Benchmark for K2Dy4Cu4S9 (C2/m)

### Volume
| source | value | notes |
|---|---|---|
| GGA-PBE | 21.51 Å³/atom | calculated |
| r²SCAN | 21.12 Å³/atom | calculated |
| r2SCAN+rVV10 | 20.77 Å³/atom | calculated |
| expt. | 21.20 Å³/atom | diffraction |